* ZrSn2S2Se4 (space group #164), on the lattice of Sn2TiS2Se4: rVV10 calculated band gap 0.25 eV
* NbZrSb (space group #139), +2% biaxial strain in the (100) plane, other dimensions held: r2SCAN (remark: without LO-TO splitting) highest optical phonon frequency at Γ 227 cm^-1
* Mg2PN3 (space group Cmc21): r²SCAN+D4 cell volume per atom 10.7 Å^3/atom [measured: volume = 10.87 Å³/atom (diffraction)]
* TiZrHfTe6 (space group #149): HSEsol+SOC calculated band gap 0.00 eV
* orthorhombic lanthanum scandate: G0W0+BSE index of refraction n at a wavelength of 589 nm accounting for electron-hole attraction 2.093 [measured: LaScO3 (Pnma): refractive index = 2.15 (film, ellipsometry at 400 nm)]
* Cd4S3Te (space group #8), -1.5% uniaxial strain along [100]: HSE06 lattice constant a 15.57 angstrom, cell parameter along the b axis 4.309 angstrom, unit cell dimension c 7.396 angstrom, theoretical density 5.061 g/cm^3, mean distance to the closest neighbouring atom 2.584 angstrom, shortest center-to-vertex distance in the S coordination polyhedron 2.535 angstrom
* Cs2H6GeO6 (space group R-3): optPBE-vdW m_e* 0.43 m_e
* In2Te (space group #63), +1% biaxial strain in the (100) plane: PET-OMAD-S (machine-learned potential) (remark: without LO-TO splitting) highest optical phonon frequency at Γ 114 cm^-1